V2Sc2GeSi (space group #99), +2% uniaxial strain along [100], other dimensions held by GGA-PBE => magnetic moment 0.13 μB/atom
Cr2SbBi (space group #187) by GGA-PBE => magnetic moment 1.49 μB/atom
CrPtTe4 (chromium platinum telluride) (space group #10), at 4 GPa by r²SCAN => magnetic moment 0.47 μB/atom
intermetallic FeCoCuPb (space group #216) by WC => magnetic moment 1.01 μB/atom
MoFe2B4 (space group Immm), +0.75% biaxial strain in the (100) plane by GGA-PBE => magnetic moment 0.21 μB/atom
Mn6CdO8 (manganese cadmium oxide) (space group #225) by r²SCAN => magnetic moment 1.73 μB/atom
intermetallic NiPd2Zn (space group #123) by GGA-PBEsol (remark: doubtful) => magnetic moment 0.08 μB/atom
intermetallic V2MnFe (space group #123) by DFT-LDA => magnetic moment 0.10 μB/atom
VTa3S7Se (space group #156), on the lattice of Ta3NbS7Se by PBE+D3(BJ) => magnetic moment 0.07 μB/atom
Ni7Ru (space group Im-3m), on the lattice of Fe7Ru by GGA-PBEsol => magnetic moment 0.60 μB/atom
NaCdFeF6 (sodium cadmium iron fluoride) (space group #150) by r²SCAN => magnetic moment 0.56 μB/atom
iron(II) fluoride (space group #136) by DFT-LDA (remark: not the ground state) => magnetic moment 1.33 μB/atom [experiment: FeF2 (amorphous): saturation moment per atom 1.3 μB (film, approximate; saturated at high field, below 21 K, magnetization)]
rutile MoO2 (space group P42/mnm) by GGA-PBEsol => magnetic moment 0.62 μB/atom
BiRuLa2O6 (bismuth ruthenium lanthanum oxide) (space group #146), at 7.5 GPa by HSE => magnetic moment 0.10 μB/atom
intermetallic Co2NiMn (space group #139), on the lattice of Co2NiAl by GGA-PBE => magnetic moment 1.75 μB/atom
intermetallic Fe4Co (space group #69) by GGA-PBEsol => magnetic moment 2.19 μB/atom
RuAg2 (space group Fm-3m) by GGA-PBE => magnetic moment 0.63 μB/atom
Sr3CrFeO6 (strontium chromium iron oxide) (space group #167) by PBE+U => magnetic moment 0.18 μB/atom
IrRhCo2 (space group Cm), -2% uniaxial strain along [010] by optB88-vdW => magnetic moment 0.51 μB/atom
MoV3Se8 (molybdenum vanadium selenide) (space group #12) by HSEsol => magnetic moment 0.43 μB/atom
SnMn6GeC2 (space group #123), -4.5% biaxial strain in the (001) plane by GGA-PBEsol => magnetic moment 0.55 μB/atom [experiment: unstrained MnSn0.166667Ge0.166667C0.333333 (alloy, Pm-3m): saturation moment per atom 0.144 μB (1.8 K, isothermal magnetization M(H))]
RuTaO4 (ruthenium tantalum oxide) (space group #65), at 5 GPa by WC => magnetic moment 0.08 μB/atom
Co2Ni2Cu (space group R3m), +0.75% biaxial strain in the (0001) plane by GGA-PBE => magnetic moment 0.86 μB/atom
rock-salt manganese telluride by GGA-PBE (remark: not the ground state) => magnetic moment 2.27 μB/atom
Cd2MnO4 (space group Fmmm), at 5 GPa by r²SCAN => magnetic moment 0.00 μB/atom
intermetallic CoMn (space group #166) by GGA-PBE (remark: doubtful) => magnetic moment 0.00 μB/atom
CaVSnO5 (calcium vanadium tin oxide) (space group #15) by PBE+U => magnetic moment 0.12 μB/atom
RbAgVO3 (space group Cmcm) by r²SCAN => magnetic moment 0.17 μB/atom
Fe3Ni3O8 (iron nickel oxide) (space group #44), +1.6% uniaxial strain along [001], other dimensions held by DFT-LDA (remark: doubtful) => magnetic moment 0.43 μB/atom
intermetallic IrCo (space group #166), +1% biaxial strain in the (0001) plane by GGA-PBEsol => magnetic moment 0.00 μB/atom
cubic perovskite KNiF3 (space group Pm-3m) by HSEsol => magnetic moment 0.00 μB/atom
copper cobalt tin selenide (space group #42), at 4.5 GPa by DFT-LDA => magnetic moment 0.00 μB/atom